Simulation summary

When ScNbO2 (space group R-3m) is calculated with rSCAN, the density of states within about 0.2 eV of the Fermi level is 0.337 states/eV per atom and the mean Fermi velocity is 5.901 10⁵ m/s.
We ran PBE on fluorite-type LaH2 (space group Fm-3m) (-0.75% strain applied along the [001] axis) and found that its density of states within about 0.2 eV of the Fermi level is 0.315 states/eV per atom, its mean Fermi velocity is 5.167 10⁵ m/s, its energy relative to the unstrained cell is 0.133 meV/atom and its uniaxial stress, positive in tension is -0.378 GPa.
When NiAs-type TiS (-1.6% strain applied along the [0001] axis) is calculated with LDA, the density of states within about 0.2 eV of the Fermi level is 0.621 states/eV per atom.
In experiments on FeO (Fm-3m), the ordered moment is 4.03 μB (for Fe, for the composition Fe₀.₉₉O, at 8 K, by neutron diffraction, on a powder). When FeO (space group Fm-3m) is calculated with RPBE, the density of states within about 0.2 eV of the Fermi level is 0.612 states/eV per atom, the mean Fermi velocity is 3.113 10⁵ m/s, the spin polarisation near the Fermi level is -99.92 % and the largest spin moment on one atom is 3.738 μB.
When a two-dimensional structure of NbTe2 is calculated with PBE, the density of states within about 0.2 eV of the Fermi level is 1.023 states/eV per atom.
When ZrCd2 (space group I4/mmm) (under biaxial strain of +3% in the (001) plane) is calculated with LDA, the density of states within about 0.2 eV of the Fermi level is 0.702 states/eV per atom and the mean Fermi velocity is 4.888 10⁵ m/s.
We ran PBEsol on CaRh2 (space group Fd-3m) (at p = 2.5 GPa) and found that its density of states within about 0.2 eV of the Fermi level is 1.035 states/eV per atom.
When YZrPt4 (space group F-43m) (at 15 GPa) is calculated with r2SCAN, the density of states within about 0.2 eV of the Fermi level is 0.550 states/eV per atom.
When rock-salt LaAs (space group Fm-3m) (at 4 GPa) is calculated with PBEsol (remark: doubtful), the density of states within about 0.2 eV of the Fermi level is 0.131 states/eV per atom.
We ran PBEsol on Ba2TiNbO6 (space group P4/mmm) and found that its density of states within about 0.2 eV of the Fermi level is 0.199 states/eV per atom.
We ran SCAN on CdBe4Au3 (space group R3) and found that its density of states within about 0.2 eV of the Fermi level is 0.200 states/eV per atom.
When PtPdSi2 (space group Pmn21) is calculated with revTPSS, the density of states within about 0.2 eV of the Fermi level is 0.240 states/eV per atom.
When LiYTa (space group P63/mmc) (lattice parameters set to LiScTa values) is calculated with PBE, the density of states within about 0.2 eV of the Fermi level is 1.163 states/eV per atom.
When SnGe3 (space group P-4m2) (+2% biaxial strain in the (110) plane) is calculated with PBE, the density of states within about 0.2 eV of the Fermi level is 0.077 states/eV per atom, the energy relative to the unstrained cell is 6.206 meV/atom and the mean in-plane stress, positive in tension is 1.663 GPa.
When Mn2AsBr (space group R3m) is calculated with LDA, the density of states within about 0.2 eV of the Fermi level is 0.504 states/eV per atom, the mean Fermi velocity is 2.456 10⁵ m/s and the largest spin moment on one atom is 3.450 μB.
When W3Al (space group Pm-3n) (on the lattice of V3Al) is calculated with PBEsol, the density of states within about 0.2 eV of the Fermi level is 0.342 states/eV per atom, the shear modulus (Hill average) is 212.6 GPa, the Young's modulus (Hill average) is 548.5 GPa, the elastic constant C11 is 823.8 GPa, the elastic constant C12 is 240.8 GPa and the elastic constant C44 is 171.8 GPa.
We ran PBEsol on VZn3 (space group Pm-3m) (-3% biaxial strain in the (001) plane) and found that its density of states within about 0.2 eV of the Fermi level is 0.489 states/eV per atom and its mean Fermi velocity is 3.569 10⁵ m/s.
We ran PW91 on Ni3Pb2Se2 shandite and found that its density of states within about 0.2 eV of the Fermi level is 0.525 states/eV per atom.
We ran PBE on Ru2Co3Ni3 (space group P-4m2) (lattice parameters set to Fe2Co3Ni3 values) and found that its density of states within about 0.2 eV of the Fermi level is 1.476 states/eV per atom, its spin polarisation near the Fermi level is -6.54 % and its largest spin moment on one atom is 1.228 μB.
When ordered Ga0.75Al0.25Sb0.5As0.5 (space group P3m1) is calculated with PBEsol, the density of states within about 0.2 eV of the Fermi level is 0.032 states/eV per atom.
We ran LDA on Zn3Bi2 (space group Pn-3m) (lattice parameters set to Zn3Sb2 values) and found that its density of states within about 0.2 eV of the Fermi level is 0.171 states/eV per atom.
When PtPbCSn (space group P3m1) (at p = 12 GPa) is calculated with r2SCAN, the density of states within about 0.2 eV of the Fermi level is 0.400 states/eV per atom.
We ran PBEsol on BAlAsSb (space group Pmm2) (+0.5% strain applied along the [010] axis) and found that its density of states within about 0.2 eV of the Fermi level is 0.068 states/eV per atom, its energy relative to the unstrained cell is 0.199 meV/atom and its uniaxial stress, positive in tension is 0.699 GPa.
When AuCu3-type YSn3 (lattice parameters set to YPb3 values) is calculated with LDA (remark: doubtful), the density of states within about 0.2 eV of the Fermi level is 0.528 states/eV per atom and the mean Fermi velocity is 6.603 10⁵ m/s.